Calculated properties

When orthorhombic AuCuSn2 [Pmma, No. 51] is calculated with DFT-LDA, the V/N is 20.2 Å³/atom.
We ran SCAN on cubic ordered Mg0.75Zn0.25O [Pm-3m, No. 221] and found that its V/N is 9.3 Å³/atom.
We ran GGA-PBE on monoclinic Sc5GaN6 [C2/m, No. 12] and found that its V/N is 11.3 Å³/atom.
We ran GGA-PBE on trigonal B2NP [P3m1, No. 156] and found that its V/N is 8.9 Å³/atom.
When hexagonal Pt6Au5Zn [P-6m2, No. 187] (-0.8% biaxial strain in the (10-10) plane) is calculated with PET-MAD-S 1.6 (machine-learned potential), the V/N is 16.0 Å³/atom.
We ran rigid-ion Morse (force field) on Mg3Zn5O8 [Pm] (+2% uniaxial strain along [001]) and found that its V/N is 11.9 Å³/atom.
We ran DFT-LDA on trigonal titanium disulfide [P-3m1, No. 164] (-1.2% biaxial strain in the (0001) plane) and found that its V/N is 16.9 Å³/atom. Experimentally, unstrained TiS2 (P-3m1) has a volume of 18.96 Å³/atom (diffraction).
We ran GGA-PBEsol on O3-sodium chromite (-3% uniaxial strain along [1-100]) (remark: not the ground state) and found that its V/N is 10.0 Å³/atom.
We ran GGA-PBEsol on monoclinic scandium tantalate [P21/c, No. 14] and found that its V/N is 11.8 Å³/atom.
We ran GGA-PBE on Pt5Ni3Ge2Si6 [Pm] and found that its V/N is 14.6 Å³/atom.
We ran PBE+U on orthorhombic CsB2VO6 [Pmn21, No. 31] and found that its V/N is 15.7 Å³/atom.
We ran EAM (force field) on CoNi2Al2 [Imm2] (remark: doubtful: it relaxed to a cell whose proportions differ from the given one's by over 8%) and found that its V/N is 13.2 Å³/atom.
We ran r²SCAN on tetragonal ordered Hf0.25Zr0.75O2 [I4/mmm, No. 139] and found that its V/N is 10.9 Å³/atom.
We ran PET-OMAD-S (machine-learned potential) on TiO2 [P3221] (+2.4% biaxial strain in the (11-20) plane) and found that its V/N is 19.9 Å³/atom. Experimentally, unstrained TiO2 (P42/mnm) has a volume of 10.38 Å³/atom (diffraction).
We ran GGA-PBEsol on tetragonal Co2Pd3Si10 [I4/mmm, No. 139] and found that its V/N is 14.3 Å³/atom.
We ran PBE+U on rhombohedral Ca3Ni2O6 [R-3c, No. 167] and found that its V/N is 11.5 Å³/atom.
We ran optB88-vdW on α-PbO2-type tin dioxide and found that its V/N is 12.6 Å³/atom. Experiment gives SnO2 (P42/mnm) a volume of 11.92 Å³/atom (diffraction).
We ran GGA-PBE on cubic nickel [Fm-3m, No. 225] and found that its V/N is 10.9 Å³/atom. When it is measured, the volume is 10.94 Å³/atom (diffraction).
We ran PBEsol+D3 on hexagonal cadmium sulfide [P63/mmc, No. 194] (+1% biaxial strain in the (11-20) plane) and found that its V/N is 19.9 Å³/atom. As measured, unstrained CdS (F-43m) has a volume of 24.81 Å³/atom (diffraction).
When trigonal TaSnS2Se2 [P3m1, No. 156] (-0.8% biaxial strain in the (0001) plane) is calculated with PBE+D3(BJ), the V/N is 21.6 Å³/atom.
We ran GGA-PBEsol on SnCd3Zn3Se7 [R3m] and found that its V/N is 26.4 Å³/atom.
When hexagonal InAlO3 [P63/mmc, No. 194] (+1% biaxial strain in the (0001) plane) is calculated with GGA-PBEsol, the V/N is 11.1 Å³/atom.
We ran AM05 on monoclinic In4NPAs2 [Cm, No. 8] (Cm order with 46% unlike pairs) and found that its V/N is 24.5 Å³/atom.
When cubic NaLiSiH6 [F-43m, No. 216] (+1% uniaxial strain along [111]) is calculated with PBEsol+D3(BJ), the V/N is 9.1 Å³/atom.
We ran DFT-LDA on tetragonal ordered Cd0.25Zn0.25Hg0.5Te [P-42m, No. 111] (+2% uniaxial strain along [001]) and found that its V/N is 31.9 Å³/atom.
When orthorhombic ordered GeS0.5Se0.5 [Pmc21, No. 26] (-1.5% biaxial strain in the (001) plane) is calculated with rev-vdW-DF2, the V/N is 21.6 Å³/atom.
We ran GGA-PBEsol on trigonal TiTaNbN3 [P3m1, No. 156] (at 20 GPa) and found that its V/N is 9.6 Å³/atom.
We ran GGA-PBEsol on Ni3Cd3Te4 [Pm] (-2.4% biaxial strain in the (010) plane) and found that its V/N is 21.5 Å³/atom.
When trigonal ordered Si0.5Sn0.5 [P3m1, No. 156] is calculated with GFN1-xTB (tight binding), the V/N is 27.2 Å³/atom.
When rhombohedral In4Al3P3As4 [R3m, No. 160] (+0.5% biaxial strain in the (0001) plane) is calculated with GGA-PBEsol, the V/N is 24.9 Å³/atom.
We ran GGA-PBEsol on trigonal VTa [P-3m1, No. 164] and found that its V/N is 15.8 Å³/atom.
When diamond-cubic germanium is calculated with PET-MAD-S 1.6 (machine-learned potential), the V/N is 23.0 Å³/atom. Experimentally, Ge (Fd-3m) has a volume of 22.63 Å³/atom (298 K, diffraction).